Computed values

ZnMoN2 [P63mc] by DFT (r2SCAN) => volume 10 Å³/atom
sodium yttrium diphosphate [P2_1/m, no. 11] by DFT (r2SCAN) => volume 15 Å³/atom
Ca3GeSi2O9 [C2/c] by DFT (r2SCAN) => volume 14 Å³/atom
CaLaMnNbO6 [Pc, no. 7] by DFT (r2SCAN) => volume 13 Å³/atom
Zr6Pd7Ga16 [Fm-3m] by DFT (r2SCAN) => volume 16 Å³/atom
NaZn2InTe4 [I-42m, no. 121] by HSE06+D3 => volume 31 Å³/atom
zircon-type yttrium chromate(V) by r2SCAN+U => volume 13 Å³/atom; vs measured: volume 13.17 Å³/atom (diffraction)
Hg2W2O7 [P2/c, no. 13] by DFT (r2SCAN) => volume 15 Å³/atom
Tm3Cu4Ge4 [Immm, no. 71] by DFT (r2SCAN) => volume 17 Å³/atom; vs measured: volume 17.05 Å³/atom (diffraction)
VNi4Zn3 [P4/mmm, no. 123] by DFT (r2SCAN) => volume 12 Å³/atom
Mg3InGaO6 [R3m, no. 160] by HSEsol => volume 11 Å³/atom
Ni14Pd2Si16B [P1, no. 1], non-spin-polarized by DFT (r2SCAN) => volume 12 Å³/atom